Computed values

germanium selenide (GeSe), 2D sheet, isotropic in-plane strain of +1.6% | HSE06@PBE | computed band gap: 1.41 eV
sodium bismuth sulfide (NaBiS2) [Cmmm, No. 65] | PBEsol | computed band gap: 0.94 eV; vs observed: NaBiS2 (alloy, Fm-3m): band gap = 1.4 eV (nanostructure, optical absorption)
HgSeTeZn [R3m, No. 160] | PBEsol+D3(BJ) | mean atomic volume: 27.4 Å³/atom
Al2GaN6Y3 [P3m1, No. 156] | PET-OMat-S (machine-learned potential) | Voigt–Reuss–Hill shear modulus: 37.56 GPa | Young's modulus (Voigt–Reuss–Hill average): 102.5 GPa | elastic constant C11: 183.5 GPa | elastic constant C12: 80.10 GPa | elastic constant C13: 104.2 GPa | elastic constant C33: 192.3 GPa
C2N3Zr5 [R-3m, No. 166] | rVV10 (remark: doubtful: it includes the strain energy of another functional's geometry) | E_form: -1.48 eV/atom
Al5GaN6 [P31m, No. 157] | PBEsol | bulk modulus B_0: 200 GPa
Pb2HfTiO6 [Fm-3m] | SevenNet-0 (machine-learned potential) | bulk modulus B_0: 169 GPa
Zr2TaCo3 [Cm] | r2SCAN (remark: doubtful: it includes the strain energy of another functional's geometry) | E_form: -0.05 eV/atom
C11b AlCr2, under uniaxial strain of -1% in the [110] direction | PBE (remark: without LO-TO splitting) | highest optical phonon frequency at Γ: 384 1/cm
Mg2S6TiZr [R3, No. 146], under uniaxial strain of -1% in the [11-20] direction | PBE | lowest zone-center optical phonon frequency (negative if imaginary): 90.14 1/cm
cubic perovskite cesium calcium bromide [Pm-3m, No. 221] | PBE | lowest zone-center optical phonon frequency (negative if imaginary): 30.78 1/cm
CdFeSeTe [R3m, No. 160] | PBEsol (remark: not the ground state) | E_form: -0.02 eV/atom
stishovite (silica) | GW (G0W0@PBEsol) | computed direct gap E_g,dir: 7.787 eV; vs observed: optical gap = 8.75 eV (single crystal, 290 K, optical absorption threshold)
Br3CsV [P63/mmc, No. 194], under biaxial strain of +1.5% in the (10-10) plane | RPBE (remark: not the ground state) | magnetic moment: 0.60 μB per atom
chalcopyrite BeSnAs2 [I-42d], +1% uniaxial strain along [110] | r2SCAN (remark: without LO-TO splitting) | highest optical phonon frequency at Γ: 511 1/cm
Mo2W [Fmmm, No. 69], under biaxial strain of +2% in the (100) plane | rev-vdW-DF2 | computed band gap: 0.00 eV
delafossite silver aluminate [R-3m, No. 166], under uniaxial strain of -2.4% in the [0001] direction | HSE06@PBE | computed band gap: 3.08 eV; vs observed: unstrained AgAlO2 (3-layer polytype, R-3m): band gap = 3.2 eV (powder, diffuse reflectance)
F3N3Tc2 [C2, No. 5] | PBEsol | calculated density: 5.024 g/cm³ | lattice constant a: 8.517 Å | lattice parameter b: 5.036 Å | lattice parameter c: 4.559 Å | angle between the a and c axes of the conventional cell: 94.69 ° | mean Tc-site bond distance (CN = 5): 1.907 Å
double perovskite tricalcium tungstate, under biaxial strain of +1.6% in the (001) plane | PBE | CBM effective mass: 1.12 m_0
Ag2GaInTe4 [Ama2, No. 40], under biaxial strain of -1% in the (001) plane | PBE | DOS near E_F (about ±0.4 eV): 0.192 states/eV per atom | elastic strain energy: 0.790 meV per atom | direction-averaged in-plane stress σ_ip (positive for tension): -0.374 GPa
STeW [R3m, No. 160] | optB88-vdW | mean atomic volume: 22.1 Å³/atom
FeB-type titanium monosilicide [Pnma, No. 62], under uniaxial strain of -1.2% in the [010] direction | SevenNet-0 (machine-learned potential) | mean atomic volume: 14.9 Å³/atom
B4N3P [Cm, No. 8] | PBE | CBM effective mass: 0.45 m_0
CdMgS2 [P3m1, No. 156], pressurized to 8 GPa | WC | mean atomic volume: 21.4 Å³/atom